Task: estimate the DFT-PBE result for a (010) thin film of TiMo (approximately 12 Å thick, {110} in cubic notation, with aluminum replacing the outermost titanium).
Answer: density of states within about 0.2 eV of the Fermi level 0.959 states/eV per atom

Task: estimate the WC result for the W2MoSi6(001) surface (space group C222) (thickness t = 19.9 Å) (remark: doubtful: it includes the strain energy of another functional's geometry).
Answer: surface energy 2.17 J/m2

Task: estimate the PET-OMAD-S (machine-learned potential) result for Ru2IrAg (space group Pmmm).
Answer: formation energy 0.37 eV/atom

Q: What does DFT-PBEsol give for HfZrNbN3 (space group C2)?
A: The lattice constant a is 5.469 Å, the lattice constant b is 9.545 Å, the lattice constant c is 3.165 Å, the density is 9.967 g/cm³, the mean distance to the nearest neighbour is 2.215 Å and the mean distance from Zr to its 6 nearest neighbours is 2.257 Å.

Task: estimate the HSE06@PBE result for a 2D sheet of AgBiOCl2 (space group Cmcm) (layer count 2) (remark: doubtful: the cells may differ in a second way, such as a distortion that only some of them made, so their differences needn't come from the stated change).
Answer: theoretical band gap 2.61 eV

Q: What does DFT-r2SCAN give for the point defect Zr_Sc in MgZn2-type ScOs2 (25% Zr doping)?
A: The lattice constant a is 5.174 Å, the lattice constant c is 8.593 Å, the mean distance from the doped site to its 16 nearest neighbours is 3.085 Å and the change in volume per atom is 0.318 %.

Task: estimate the DFT-PBE result for the copper monoselenide(10-10) surface (space group P6_3/mmc) (thickness t = 10.1 Å).
Answer: surface energy 0.40 J/m2

Task: estimate the DFT-HSE06 result for a sheet of alpha-GeSe (space group Pnma) (1 layer).
Answer: theoretical band gap 1.52 eV
When GeSe (Pnma) is measured, the band gap is 1.26 eV (nanostructure, 4 layers, diffuse reflectance).

Q: What does DFT-PBE give for the (10-10) surface of CoAl2 (space group P-3m1) (9.5 Å film)?
A: The density of states within about 0.2 eV of the Fermi level is 0.727 states/eV per atom, the spin polarisation near the Fermi level is -38.30 % and the largest spin moment on one atom is 1.477 μB.

Task: estimate the PBE+SOC result for a (110) thin film of ScRu (with a thickness of about 9 Å).
Answer: work function 3.98 eV

Task: estimate the DFT-r2SCAN result for the point defect Vac_Ni^0 in B20 nickel monosilicide (space group P2_13) (32-atom supercell, Ni-rich conditions).
Answer: formation energy 1.04 eV

Q: What does DFT-PBEsol give for FeTeS (space group Pmn2_1)?
A: The hole mass (harmonic mean over directions) is 0.638 m_e, the shear modulus (Hill average) is 96.72 GPa, the Young's modulus (Hill average) is 233.5 GPa, the Poisson's ratio (Hill average) is 0.207 and the longitudinal speed of sound in a polycrystal is 6.037 km/s.

Q: What does r2SCAN+D3(BJ) give for the (001) surface of beta-Ag2Te (space group P21/c) (15.5 Å film) (remark: doubtful: it includes the strain energy of another functional's geometry)?
A: The surface energy is 0.61 J/m2.

Task: estimate the PBE+D3(BJ) result for the point defect Vac_Pt^0 (next to 2 S, 3 Se and 1 Te) in Pt2SSe2Te (space group Pm) (supercell size: 24 atoms, reference: pure elements).
Answer: formation energy 1.88 eV

Q: What does DFT-r2SCAN give for the Si5C(100) surface (space group I-4m2) (H-terminated 3.6 Å slab)?
A: The ionization potential is 4.46 eV.

Task: estimate the AM05 result for the point defect Cl_O in SrBi2O6 (space group P-31m) (on 1 of 18 sublattice sites) (remark: doubtful: it includes the strain energy of another functional's geometry).
Answer: substitution energy 0.76 eV

Task: estimate the PBE+D3(BJ) result for a 2D sheet of ordered AlSe0.5S0.5 (space group R3m) (layer count 3).
Answer: cleavage energy 0.29 J/m2

Q: What does DFT-PBEsol give for the titanium mononitride(001) surface (thickness t = 4.2 Å)?
A: The surface energy is 1.58 J/m2.

Task: estimate the WC result for the (11-20) surface of Li4Mg2AuGa (space group R3m) (11.5 Å film).
Answer: theoretical band gap 0.00 eV

Task: estimate the DFT-PBEsol result for ordered Hf0.5Zr0.5O2 (space group I4_1/a).
Answer: lattice constant a 5.054 Å, lattice constant c 10.31 Å, density 8.421 g/cm³, mean distance to the nearest neighbour 2.064 Å and mean distance from Hf to its 4 nearest neighbours 2.084 Å

Q: What does PBE+D3(BJ) give for TiPtSe4 (space group C2/m)?
A: The density of states within about 0.4 eV of the Fermi level is 0.400 states/eV per atom, the Drude plasma energy (mean over directions) is 1.723 eV and the resistivity times mean free path, ρλ (mean over directions) is 59.52 10⁻¹⁶ Ω m².

Task: estimate the DFT-PBEsol result for Nb4NiSi (space group P4/mcc).
Answer: formation energy -0.40 eV/atom

Task: estimate the DFT-r2SCAN result for the point defect N_O in calcite-type gallium borate (space group R-3c) (16.7% N doping).
Answer: theoretical widest gap near the Fermi level 1.751 eV and theoretical gap between filled and empty levels 1.664 eV

Q: What does DFT-PBE give for the MnP-type platinum silicide(001) surface (thickness t = 6.0 Å)?
A: The density of states within about 0.2 eV of the Fermi level is 0.520 states/eV per atom.

Task: estimate the DFT-PBE result for the corundum-type titanium sesquioxide(10-11) surface (thickness t = 8.3 Å).
Answer: surface energy 1.61 J/m2

Task: estimate the vdW-DF-cx result for the L10 IrV(110) surface (space group P4/mmm) (thickness t = 11.5 Å).
Answer: work function 4.54 eV

Task: estimate the DFT-PBEsol result for Hg3Zn3STe5 (space group P3m1).
Answer: shear modulus (Hill average) 17.36 GPa, Young's modulus (Hill average) 46.45 GPa, elastic constant C11 70.22 GPa, elastic constant C12 37.97 GPa and elastic constant C13 31.03 GPa

Q: What does PET-OMat-S (machine-learned potential) give for Ga2AlAs2Sb (space group Cm)?
A: The formation energy is -0.29 eV/atom.

Q: What does DFT-PBEsol give for LiMg3 (space group Fm-3m)?
A: The bulk modulus is 32 GPa.

Q: What does SevenNet-l3i5 (machine-learned potential) give for Ge substituting for Sb in AgSbO3 (space group Fd-3m) (1 in 8)?
A: The substitution energy is 0.45 eV.

Q: What does DFT-r2SCAN give for the W2AlN(10-10) surface (space group P6_3/mmc) (thickness t = 12.3 Å) (remark: doubtful: it includes the strain energy of another functional's geometry)?
A: The surface energy is 2.59 J/m2.

Q: What does DFT-PBEsol give for the In3GaAlAs5(11-20) surface (space group R3m) (thickness t = 6.3 Å)?
A: The mean distance to the nearest neighbour is 2.520 Å, the distance between the film's outermost nuclei is 4.865 Å and the shortest distance between two atoms is 2.429 Å.